crystal; symmetry; case; method; volume [Å³ per atom]; lab value
pyrite-type CdSe2; -; -; PET-MAD-S 1.6 (machine-learned potential); 24.8; -
GeTi3O8; C2/m, no. 12; -; PBEsol; 10.1; -
NiWO4; P2/c, no. 13; -; PET-OMat-S (machine-learned potential); 11.2; volume 10.65 Å³/atom (diffraction)
Mg6ZnO7; C2/m, no. 12; -; PBEsol; 9.4; -
AsTe; Fm-3m, no. 225; +1% isotropic strain within the (001) plane; revTPSS; 25.7; -
Tl2SiF6; Fm-3m, no. 225; -2% isotropic strain within the (111) plane; PBEsol; 16.3; -
WSSe; Cm, no. 8; +0.8% isotropic strain within the (100) plane; PET-MAD-S 1.6+D3(BJ) (machine-learned potential); 19.6; -
In3GaPSb3; Pmm2, no. 25; +3.6% axial strain in the [001] direction; PET-MAD-S 1.6 (machine-learned potential); 31.3; -